Calculated properties

SrBaMg4Sb4 (space group P2/m) by DFT-PBEsol -> K_0 40 GPa
ordered In0.5Ga0.5S (space group R3m, #160) by PBE+D3(BJ) -> K_0 32 GPa
InNO3 (space group R3m, #160) by DFT-PBEsol -> K_0 17 GPa
Ti2ZrS6 (space group P-3m1, #164) by PBE+D3(BJ) -> K_0 42 GPa
RhPtCu6 (space group P-6m2, #187) by SevenNet-l3i5 (machine-learned potential) -> K_0 171 GPa
InGaPSb (space group Pmm2, #25), with the lattice vectors of InGaAsSb by DFT-PBEsol -> K_0 44 GPa
RbI (space group P63/mmc), at 1 GPa by DFT-PBE -> K_0 14 GPa [measured: RbI (Fm-3m) at ambient pressure: bulk modulus = 13.1 GPa (4.2 K)]
ordered Ge0.5Si0.5O2 (space group I-4, #82) by DFT-r2SCAN -> K_0 28 GPa
ordered Ge0.1Si0.9 (space group R3m, #160) by SevenNet-0 (machine-learned potential) -> K_0 91 GPa
Y2TaNbO8 (space group C2) by DFT-PBEsol -> K_0 160 GPa
ordered AlSe0.5S0.5 (space group R3m, #160) by DFT (LDA) -> K_0 34 GPa
CaHfPt2 (space group Amm2, #38) by PET-OMAD-S (machine-learned potential) -> K_0 110 GPa
AgReO4 scheelite by SevenNet-l3i5 (machine-learned potential) -> K_0 25 GPa [measured: bulk modulus = 31 GPa]
Zr3NbMo2N6 (space group Cm) by PET-MAD-S 1.6 (machine-learned potential) -> K_0 253 GPa
Cs2WI6 (space group Fm-3m) by DFT-r2SCAN -> K_0 11 GPa
TaRuCo2 (space group P4/mmm, #123) by PET-OMat-S (machine-learned potential) -> K_0 236 GPa